Computed values

HSE run on RbIrTe2 (space group R-3m) finished: calculated E_gap = 1.6 eV
HSE run on Rb2SrUS4 (space group P2/m) finished: calculated E_gap = 2.6 eV
HSE run on Na3Tm3TeSe8 (space group R-3m) (remark: 4f levels left out) finished: calculated E_gap = 2.0 eV
r²SCAN run on SrAcTcN4 (space group P2_1/m) finished: calculated E_gap = 2.3 eV
r²SCAN run on CsCuHfS3 (space group Cmcm) finished: calculated E_gap = 1.0 eV [measured: band gap = 1.7 eV (powder, diffuse reflectance)]
HSE run on TiV2Se6 (space group C2/m) finished: calculated E_gap = 0.0 eV
GW (G0W0 from r2SCAN) run on SrC2-II (space group C2/c) finished: calculated E_gap = 4.6 eV
HSE run on ordered Rb0.5K0.5Te (space group P-62m) finished: calculated E_gap = 1.2 eV